crystal & symmetry & case & measured & theory & volume [Å³/atom] \\
\hline
SnGe & I-4m2 & - & - & PET-MAD-S 1.6 (machine-learned potential) & 23 \\
Hg4SSeTe2 & P-42m & - & - & GGA-PBEsol & 31 \\
HfSnS2Se2 & P3m1 & +3% biaxial strain in the (0001) plane & - & PBE+D3(BJ) & 25 \\
GaB$_4$As$_5$ & Cm & - & - & GGA-PBEsol & 15 \\
Sc$_4$GaN$_5$ & I4/mmm & - & - & r²SCAN & 11 \\
Sc$_2$In$_2$AlN$_5$ & Imm2 & - & - & GGA-PBE & 12 \\
HfVGe$_2$ & R-3m & - & - & PET-OMat-S (machine-learned potential) & 18 \\
cesium hexabromoselenate (Cs$_2$SeBr$_6$) & Fm-3m & - & - & GGA-PBE & 38 \\
Hg$_2$STe & P3m1 & - & - & SevenNet-0 (machine-learned potential) & 32 \\
scandium monotelluride (ScTe) & P6$_3$/mmc & +2% uniaxial strain along [0001] & unstrained ScTe (P63/mmc): volume = 24.71 Å³/atom (293 K, diffraction) & r²SCAN & 26 \\
SrPtSb & P-6m2 & -0.75% biaxial strain in the (0001) plane & - & PET-OMat-S (machine-learned potential) & 27 \\
Mn2STe & Pm & +1.5% uniaxial strain along [100] & - & GGA-PBEsol & 22 \\
KBiZr2O6 & Pmm2 & +3.6% uniaxial strain along [010] & - & GGA-PBE & 15 \\
zinc-blende ZnS & F-43m & -1% uniaxial strain along [111] & unstrained ZnS (F-43m): volume = 19.84 Å³/atom (diffraction) & WC & 19 \\
HfFe$_5$Sn$_2$Ge$_2$ & Cm & +1% biaxial strain in the (100) plane & - & PET-OMat-S (machine-learned potential) & 16 \\
Li$_3$Ga & Fm-3m & - & - & GGA-PBE & 16 \\
PdCoSi4 & R-3m & at 1.5 GPa & - & GGA-PBEsol & 14 \\
Cu$_2$TaNbO$_6$ & R32 & - & - & LDA & 11 \\
Y$_2$Fe$_2$O$_3$S$_3$ & P-4m2 & - & - & GGA-PBEsol & 15 \\
YCu & Pm-3m & at 3 GPa & - & LDA & 19 \\
hexagonal WSi2 & P6222 & -3% biaxial strain in the (0001) plane & unstrained WSi2 (I4/mmm): volume = 13.48 Å³/atom (diffraction) & r²SCAN & 13 \\
Ru$_4$HfTiSi$_4$ & P4/mmm & - & - & r²SCAN & 15 \\
SnGe$_5$Si$_2$ & P3m1 & P3m1 order with 30% unlike pairs & - & GGA-PBEsol & 23 \\
NbW$_2$MoSe$_8$ & Imm2 & - & - & LDA & 20 \\
CdZnS$_2$ & Ima2 & - & - & GGA-PBE & 23 \\
Zn$_4$S$_3$O & Cm & - & - & GGA-PBEsol & 17 \\
Ti$_2$GeO$_6$ & C222 & - & - & GGA-PBEsol & 19 \\
NbWSi$_4$ & C2/m & - & - & CHGNet 0.3.0 (machine-learned potential) & 14 \\
Sr2BN2Br & R-3m & -3% biaxial strain in the (0001) plane & - & GGA-PBEsol & 20 \\
PdCoAl$_4$ & R-3m & at 10 GPa & - & PET-MAD-S 1.6 (machine-learned potential) & 15 \\
Tl$_5$Te$_3$ & I4/mcm & -2% biaxial strain in the (100) plane & unstrained Tl5Te3 (I4/mcm): volume = 31.44 Å³/atom (diffraction) & PET-OMat-S (machine-learned potential) & 33 \\
CaHfAs$_2$ & R-3m & +0.5% biaxial strain in the (0001) plane & - & GGA-PBEsol & 22 \\